With r²SCAN, we obtain for intermetallic Ca$_8$PtSn$_2$ (space group C2/m) a Re(ε) at 633 nm of 0.25 and an imaginary relative permittivity (2nk) at 633 nm of 16.

Calculations on Sr$_2$PdZnN (strontium palladium zinc nitride) (space group P2$_1$/m) with r²SCAN yield a resistivity × MFP, worst axis of 59.1 ×10⁻¹⁶ Ω m².

Calculations on intermetallic CaAuGa (space group Imm2) with r²SCAN yield a DOS(E$_F$) of 0.46 per eV per atom.

With r²SCAN, we obtain for NiRuGaAl (space group F-43m) a ħω_p of 4.98 eV, an RMS Fermi velocity of 5.33 ×10⁵ m/s and a product of resistivity and mean free path of 13.0 ×10⁻¹⁶ Ω m².

Calculations on CsBS$_2$ (space group R$\bar{3}$c) with r2SCAN+rVV10 yield an energy separation between the two highest valence bands of 0.00 eV.

Calculations on Sm$_5$Ru$_2$O$_{12}$ (samarium ruthenium oxide) (space group C2/m) with r²SCAN yield a CBM effective mass of 10.00 m_e.

Calculations on intermetallic Sc$_3$Ir$_4$Ga (space group R$\bar{3}$m) with r²SCAN yield a plasmonic quality factor −ε$_1$/ε$_2$ at 633 nm of 0.15, a solar energy absorption of an opaque layer of 41 %, a visible light transmittance of a 10 nm film of 30 %, a hyperbolic bandwidth of 0.00 eV and an average interband ε₂ between 800 and 2500 nm of 66.

With r2SCAN+rVV10, we obtain for Cs2TlInCl6 (space group Fm-3m) a mean atomic volume of 33.1 Å³/atom.

With HSE, we obtain for Cs$_2$TlVSe$_4$ (cesium thallium vanadium selenide) (space group I$\bar{4}$2m) a calculated E$_{gap}$ of 2.41 eV.

Calculations on TlScGeI6 (space group P312) with r2SCAN+rVV10 yield a zz component of the Ge electric-field-gradient tensor in its principal axis system of -0.35 ×10²¹ V/m², a η of the EFG at Ge of 0.00, a Ge NQCC (absolute value) of 1.65 MHz, a highest Ge NQR frequency of 0.274 MHz, a zz component of the I electric-field-gradient tensor in its principal axis system of -25.0 ×10²¹ V/m² and a η of the EFG at I of 0.33.

Calculations on C10H13Cl2N3O4 (space group P-1) with r2SCAN+rVV10 shifted to the HSE06 gap yield a direct optical absorption onset E$_{onset}$ at 1 μm⁻¹ of 4.38 eV, a calculated onset energy in excess of the band gap E$_g$ of 0.08 eV, a direct optical absorption onset E$_{onset}$ at 10 μm⁻¹ of 4.51 eV, a direct contribution to the absorption coefficient at 589 nm of 0.00 per μm and a photovoltaic efficiency limit of a 0.5 μm film from direct optical transitions of 0.0 %.

Calculations on Sr$_2$Pd$_4$BiSb$_3$ (strontium palladium bismuth antimonide) (space group P$\bar{4}$m2) with r²SCAN yield an interband imaginary permittivity ε″ at 3 eV of 7.0 and an interband imaginary permittivity ε″ at 5 eV of 7.4.

With r²SCAN, we obtain for tetragonal ErCo4B4 (space group P42/nmc, No. 137) an enthalpy of formation of -0.45 eV per atom.

Calculations on CaPt$_2$GaGe (calcium platinum gallium germanide) (space group P4/nmm) with r²SCAN yield an intensity reflection coefficient at 450 nm of 45 %, an intensity reflection coefficient at 550 nm of 60 %, an intensity reflection coefficient at 633 nm of 68 % and an intensity reflection coefficient at 650 nm of 68 %.

Calculations on Y6Ni2Pt (space group Immm) with r²SCAN yield a calculated E$_{gap}$ of 0.00 eV.

Calculations on Pb(BF$_4$)Br (space group C2/m) with r2SCAN+rVV10 yield a CBM effective mass of 1.00 m_e.

Calculations on SrCaCuSb$_2$ (strontium calcium copper antimonide) (space group Cmc2$_1$) with r2SCAN+rVV10 yield a zz component of the Sr electric-field-gradient tensor in its principal axis system of 4.25 ×10²¹ V/m², a η of the EFG at Sr of 0.36, a Sr NQCC (absolute value) of 31.3 MHz, a highest Sr NQR frequency of 5.17 MHz, a zz component of the Ca electric-field-gradient tensor in its principal axis system of -0.85 ×10²¹ V/m² and a η of the EFG at Ca of 0.77.

When K3O(NO2) (I4cm) is measured, the volume is 19.74 Å³/atom (diffraction). Calculations on K$_3$O(NO$_2$) (space group I4cm) with r²SCAN yield a mean atomic volume of 19.0 Å³/atom.

With r²SCAN, we obtain for CsNaAgF$_6$ (cesium sodium silver fluoride) (space group C2) a mean atomic volume of 20.2 Å³/atom.

With r²SCAN, we obtain for intermetallic Hf$_2$Pd$_9$In (space group P4/mmm) a Hf-5d N(E$_F$) per eV per Hf atom of 0.31, a Pd-4d N(E$_F$) per eV per Pd atom of 0.075, an In-5s N(E$_F$) per eV per In atom of 0.082 and an In-5p N(E$_F$) per eV per In atom of 0.17.

With r²SCAN, we obtain for intermetallic MgZrPtZn (space group F$\bar{4}$3m) a rigidity modulus of 45.7 GPa, a Young's modulus of elasticity of 123 GPa, a Poisson ratio of 0.34, a theoretical density of 9.09 g cm⁻³, a bulk modulus B of 128 GPa and an A$_U$ of 1.2.

Calculations on LiNi$_3$Ge (lithium nickel germanide) (space group Cmcm) with r²SCAN yield a hyperbolic bandwidth of 0.00 eV and an average interband ε₂ between 800 and 2500 nm of 34.

With r²SCAN, we obtain for CsCm(SeO4)2 (space group P-3) a zz component of the Cs electric-field-gradient tensor in its principal axis system of 6.05 ×10²¹ V/m², a η of the EFG at Cs of 0.00, a Cs NQCC (absolute value) of 0.502 MHz, a highest Cs NQR frequency of 0.108 MHz, a zz component of the Se electric-field-gradient tensor in its principal axis system of -6.17 ×10²¹ V/m² and a η of the EFG at Se of 0.00.

With r²SCAN, we obtain for intermetallic ScZr (space group Pnma) a reflectance trough wavelength of 540 nm and a reflectivity at the bottom of the spectral dip of 55 %.